{"compound": "MgZnO2", "space_group": "P-4m2", "system": "under biaxial strain of -2% in the (001) plane", "method": "PBEsol0", "calculated minimum direct band gap [eV]": 4.413, "experiment": "MgZnO2 (alloy, P63mc): band gap 4.5 eV (film)"}
{"compound": "cubic sodium thioantimonate", "system": "at a pressure of 0.5 GPa", "method": "PET-MAD-S 1.6 (machine-learned potential)", "V/N [Å^3/atom]": 22.5, "experiment": "Na3SbS4 (P-421c) at ambient pressure: volume 23.39 Å³/atom (diffraction)"}
{"compound": "hcp iridium", "space_group": "P63/mmc", "method": "PBEsol", "stiffness matrix element C13 [GPa]": 257.8, "stiffness matrix element C33 [GPa]": 668.9, "stiffness matrix element C44 [GPa]": 107.6}
{"compound": "Y3AlO6", "space_group": "Cm", "method": "MACE-MPA-0 (machine-learned potential)", "remark": "without LO-TO splitting", "highest-frequency Γ mode without LO–TO splitting [cm-1]": 750}
{"compound": "MgZn6O7", "space_group": "C2/m", "method": "PBE", "calculated minimum direct band gap [eV]": 1.296}
{"compound": "tetragonal pentatantalum trisilicide", "system": "under biaxial strain of -2% in the (110) plane", "method": "PBE", "unit-cell parameter a [Å]": 6.536, "c-axis lattice parameter [Å]": 11.70, "density [g/cc]": 13.16, "average nearest-neighbor distance ⟨dNN⟩ [Å]": 2.547, "shortest Ta nearest-neighbour distance [Å]": 2.538, "maximum first-shell bond length around tantalum [Å]": 3.173, "experiment": "unstrained Ta5Si3 (I4/mcm): density 13.06 g/cm³ (given as specific gravity); unstrained Ta5Si3 (T2, tetragonal, I4/mcm): a = 6.516 Å"}
{"compound": "SnGeBi4Se8", "system": "isolated sheet", "method": "PW91", "electron band mass [m_0]": 0.12}
{"compound": "NaLaHf2O6", "space_group": "I-42m", "method": "PBE", "remark": "doubtful", "electron band mass [m_0]": 1.47}
{"compound": "Nb2Si3C5", "space_group": "R3m", "method": "PBEsol", "unit-cell parameter a [Å]": 3.173, "c-axis lattice parameter [Å]": 40.64, "density [g/cc]": 4.641, "average nearest-neighbor distance ⟨dNN⟩ [Å]": 1.938}
{"compound": "scandium aluminate", "space_group": "C2/m", "system": "uniaxial strain ∥ [010]: -3%", "method": "mBJ", "calculated band gap [eV]": 5.05}
{"compound": "Os4GeSi3", "space_group": "R3", "system": "-1.5% biaxial strain in the (11-20) plane", "method": "PBEsol", "strain-induced change in total energy [meV/atom]": 8.367, "direction-averaged in-plane stress σip (positive for tension) [GPa]": -6.528}
{"compound": "diiron silicide", "space_group": "P63/mmc", "method": "PBEsol", "density [g/cc]": 7.153, "average nearest-neighbor distance ⟨dNN⟩ [Å]": 2.321, "unit-cell parameter a [Å]": 3.951, "c-axis lattice parameter [Å]": 4.801, "average Si-site bond length (11 nearest neighbors) [Å]": 2.464, "experiment": "Fe2Si (phase not stated): density 7 g/cm³"}
{"compound": "W4MoN5", "space_group": "P-6m2", "system": "under biaxial strain of -0.8% in the (0001) plane", "method": "PBEsol", "unit-cell parameter a [Å]": 2.824, "c-axis lattice parameter [Å]": 14.44, "density [g/cc]": 15.01, "average nearest-neighbor distance ⟨dNN⟩ [Å]": 2.168, "shortest W nearest-neighbour distance [Å]": 2.143, "maximum first-shell bond length around tungsten [Å]": 2.183}
{"compound": "MoFeCo2P2", "space_group": "P-62m", "system": "uniaxial strain ∥ [0001]: +2%", "method": "PBE", "calculated band gap [eV]": 0.00}
{"compound": "palladium selenite", "system": "isolated sheet", "method": "PBEsol", "electron band mass [m_0]": 1.90}
{"compound": "sodium peroxide", "space_group": "P4/mmm", "method": "PBEsol+D3(BJ)", "remark": "doubtful: it includes the strain energy of another functional's geometry", "total energy with respect to the P-62m structure [meV/atom]": 404.1}
{"compound": "HfNi5", "space_group": "F-43m", "method": "PBE", "remark": "doubtful", "spin polarization P close to the Fermi level [%]": -16.07, "largest atomic spin magnetic moment [μ_B]": 0.197}
{"compound": "alpha-lithium antimonide", "method": "GW (G0W0@PBE)", "calculated minimum direct band gap [eV]": 2.624, "experiment": "Li3Sb (Fm-3m): smallest direct gap 3.1 eV (film, optical)"}
{"compound": "GeTiO4", "space_group": "Cmmm", "system": "lattice parameters set to GeSiO4 values", "method": "r2SCAN0", "calculated band gap [eV]": 4.30}
{"compound": "HfZrN2", "space_group": "P4/mmm", "method": "PBE", "E_f [eV/atom]": -1.96}
{"compound": "TiHfCN", "space_group": "Cm", "method": "PET-MAD-S 1.6 (machine-learned potential)", "V/N [Å^3/atom]": 11.0}
{"compound": "rock-salt VC", "space_group": "Fm-3m", "method": "r2SCAN", "density of states at the Fermi level [states/eV per atom]": 0.540, "mean magnitude of the group velocity on the Fermi surface [10⁵ m/s]": 4.866}
{"compound": "In2SeS", "space_group": "P-6m2", "method": "LDA", "remark": "doubtful: it includes the strain energy of another functional's geometry", "E_f [eV/atom]": -0.57}
{"compound": "cesium monosilicide", "space_group": "I41/acd", "system": "under biaxial strain of +0.75% in the (100) plane", "method": "PBE", "mh* (harmonic average over directions) [m_0]": 1.171}